Calculated properties

Experiment gives MnTe2 (Pa-3) a volume of 27.89 Å³/atom (diffraction).
Q: What does DFT (PBE) give for MnTe2 in Fd-3m?
A: The mean atomic volume is 27.1 Å³ per atom.